Calculated properties

According to DFT-PBEsol, Mg2GeO4 in Cmc21 (same cell size and shape as Mg2SiO4) (remark: without LO-TO splitting) has a highest phonon wavenumber at q = 0 (without LO–TO splitting) of 795 cm⁻¹. Experiment gives unstrained Mg2GeO4 (Fd-3m) a highest zone-centre phonon of 777 cm⁻¹ (powder, Raman).

According to DFT-PBEsol, AuAgNa2Se2 in P-6m2 (remark: without LO-TO splitting) has a highest phonon wavenumber at q = 0 (without LO–TO splitting) of 184 cm⁻¹.

At the DFT-r2SCAN level, Ti3MgC in Pm-3m (remark: without LO-TO splitting) shows a highest phonon wavenumber at q = 0 (without LO–TO splitting) of 638 cm⁻¹.

At the SG4 level, rhombohedral AlLaO3 (ε_biax = -1.5% in the (0001) plane) (remark: without LO-TO splitting) shows a highest phonon wavenumber at q = 0 (without LO–TO splitting) of 788 cm⁻¹.

At the MACE-MPA-0 (machine-learned potential) level, Al2CuRu in Cmmm (remark: without LO-TO splitting) shows a highest phonon wavenumber at q = 0 (without LO–TO splitting) of 383 cm⁻¹.

According to DFT-r2SCAN, ZnS in P63mc (remark: without LO-TO splitting) has a highest phonon wavenumber at q = 0 (without LO–TO splitting) of 342 cm⁻¹. In experiments on ZnS (F-43m), the highest zone-centre phonon is 277 cm⁻¹ (Raman scattering at room temperature).

At the MACE-MPA-0 (machine-learned potential) level, Pb2SnCGe2 in I-4m2 (remark: without LO-TO splitting) shows a highest phonon wavenumber at q = 0 (without LO–TO splitting) of 348 cm⁻¹.

At the MACE-MPA-0 (machine-learned potential) level, Co4RhTi in F-43m (remark: without LO-TO splitting) shows a highest phonon wavenumber at q = 0 (without LO–TO splitting) of 299 cm⁻¹.

At the DFT-PBEsol level, SrO3 in Aea2 (remark: without LO-TO splitting) shows a highest phonon wavenumber at q = 0 (without LO–TO splitting) of 911 cm⁻¹.

At the DFT-PBEsol level, ReRb2CsO4 in I-4 (ε_biax = +0.8% in the (001) plane) (remark: without LO-TO splitting) shows a highest phonon wavenumber at q = 0 (without LO–TO splitting) of 844 cm⁻¹.

According to SevenNet-0 (machine-learned potential), BaSr3Zn2 in P4mm (remark: without LO-TO splitting) has a highest phonon wavenumber at q = 0 (without LO–TO splitting) of 98 cm⁻¹.

At the DFT-PBEsol level, NbTiSc2Ge2 in P-4m2 (remark: without LO-TO splitting) shows a highest phonon wavenumber at q = 0 (without LO–TO splitting) of 309 cm⁻¹.

According to DFT-PBEsol, CaMgS2O8 in P-3m1 (remark: without LO-TO splitting) has a highest phonon wavenumber at q = 0 (without LO–TO splitting) of 1167 cm⁻¹.

According to r²SCAN+D3(BJ), PtZrVS6 in P3m1 (same cell size and shape as HfZrPtS6) (remark: doubtful: the result may have an error that comes from the set-up or the analysis; without LO-TO splitting) has a highest phonon wavenumber at q = 0 (without LO–TO splitting) of 368 cm⁻¹.

At the DFT-PBEsol level, chalcopyrite GaSb0.5As0.5 (remark: without LO-TO splitting) shows a highest phonon wavenumber at q = 0 (without LO–TO splitting) of 252 cm⁻¹.

According to DFT-r2SCAN, GeSn6C in P3m1 (ε_biax = -1.2% in the (0001) plane) (remark: without LO-TO splitting) has a highest phonon wavenumber at q = 0 (without LO–TO splitting) of 516 cm⁻¹.